GGA-PBE predicts that CeOCl [P4/nmm] has a max. atomic spin moment m_s of 0.977 Bohr magnetons.
GGA-PBE gives O3-type NaCrS2 (-2% biaxial strain in the (0001) plane) a max. atomic spin moment m_s of 2.699 Bohr magnetons. When unstrained NaCrS2 (R-3m) is measured, the ordered moment is 2.48 μB (for Cr, powder neutron diffraction).
GGA-PBE gives V4NiSn [P4/mcc] a max. atomic spin moment m_s of 0.220 Bohr magnetons.
r²SCAN predicts that Mn3Cu2TeO8 [R-3m] has a max. atomic spin moment m_s of 4.190 Bohr magnetons.
GGA-PBEsol gives BaNi2P2O8 [R-3] a max. atomic spin moment m_s of 1.559 Bohr magnetons. Measurements on it find an ordered moment of 2 μB (for Ni, 4.2 K, neutron diffraction).
HSE predicts that Sr2RuSnO6 [P4/mmm] (at 5 GPa) has a max. atomic spin moment m_s of 1.472 Bohr magnetons.
GGA-PBE predicts that MgNiF4 [Cmmm] has a max. atomic spin moment m_s of 1.706 Bohr magnetons.
r²SCAN gives Na3Ag2CoO4 [Pmn21] a max. atomic spin moment m_s of 2.900 Bohr magnetons.
r²SCAN gives RbLiCoO2 [Cccm] a max. atomic spin moment m_s of 2.490 Bohr magnetons.
PBE+U gives GdLa3Cu5As8 [Amm2] a max. atomic spin moment m_s of 6.900 Bohr magnetons.
GGA-PBE gives Ni21Al2B6 [Fm-3m] a max. atomic spin moment m_s of 0.000 Bohr magnetons.
GGA-PBEsol predicts that wolframite NiWO4 (+2% uniaxial strain along [100]) (remark: not the ground state) has a max. atomic spin moment m_s of 1.504 Bohr magnetons, an E(ε) − E(0) of 1.946 meV/atom and a tension-positive uniaxial stress of 3.044 GPa. Measurements on unstrained NiWO4 (P2/c) find an ordered moment of 2.25 μB (single crystal, for Ni, single-crystal neutron diffraction).
r²SCAN gives MnS [R-3m] a max. atomic spin moment m_s of 4.267 Bohr magnetons. In experiments on MnS (α, Fm-3m), the ordered moment is 5 μB (for Mn, 4.2 K).
rev-vdW-DF2 gives MnTiO2Br2 [Pmm2] (-1% biaxial strain in the (001) plane) a max. atomic spin moment m_s of 4.301 Bohr magnetons, an E(ε) − E(0) of 2.108 meV/atom and an avg. in-plane stress (+ = tension) of -1.741 GPa.
vdW-DF-cx predicts that Ta3VS10 [P4mm] (at 3 GPa) (remark: doubtful) has a max. atomic spin moment m_s of 0.318 Bohr magnetons.
rev-vdW-DF2 gives Mn2AsCl [P4mm] (+1.2% biaxial strain in the (001) plane) a max. atomic spin moment m_s of 3.516 Bohr magnetons, an E(ε) − E(0) of 0.438 meV/atom and an avg. in-plane stress (+ = tension) of 0.462 GPa.
HSE predicts that Cr5P4I4 [P3m1] has a max. atomic spin moment m_s of 2.971 Bohr magnetons.
GGA-PBEsol gives CdMnSe2 [C2/m] (-0.5% biaxial strain in the (010) plane) a max. atomic spin moment m_s of 4.131 Bohr magnetons, an E(ε) − E(0) of 0.374 meV/atom and an avg. in-plane stress (+ = tension) of -0.469 GPa.
HSE06+D3(BJ) gives Pr2O2Se [P-3m1] a max. atomic spin moment m_s of 1.895 Bohr magnetons.
PBE+U gives Ag2VO3F [C2/c] a max. atomic spin moment m_s of 0.000 Bohr magnetons.
r²SCAN gives Sr2MnBiO6 [Fm-3m] a max. atomic spin moment m_s of 3.260 Bohr magnetons.
r²SCAN gives TiVO3 [R3c] a max. atomic spin moment m_s of 2.129 Bohr magnetons.
r²SCAN predicts that Tl2CoF5 [Cmcm] has a max. atomic spin moment m_s of 3.180 Bohr magnetons.
PBE+U gives Ba2ScCoO5 [Imma] a max. atomic spin moment m_s of 2.840 Bohr magnetons.
PBE+U predicts that EuNi9Ge4 [I4/mcm] has a max. atomic spin moment m_s of 6.690 Bohr magnetons.
PBE+U gives RbFeNb2O7 [Pmc21] a max. atomic spin moment m_s of 4.250 Bohr magnetons.
LDA+U gives Cr4OS3Cl4 [Pmm2] a max. atomic spin moment m_s of 3.027 Bohr magnetons.
HSE gives LaCrTeO6 [P-31c] a max. atomic spin moment m_s of 2.849 Bohr magnetons.
GGA-PBEsol gives ThCo2Ge2 [P4/nmm] (spins ferromagnetic) (remark: doubtful) a max. atomic spin moment m_s of 0.223 Bohr magnetons.
PBEsol+U gives an atomically thin sheet of SnGeRhVTe6 a max. atomic spin moment m_s of 2.125 Bohr magnetons.
DFT-LDA predicts that MgNiCr4O8 [F-43m] (+1.2% biaxial strain in the (111) plane) has a max. atomic spin moment m_s of 2.666 Bohr magnetons.
GGA-PBEsol predicts that Ca2Ti2MnO8 [C2/m] has a max. atomic spin moment m_s of 2.390 Bohr magnetons.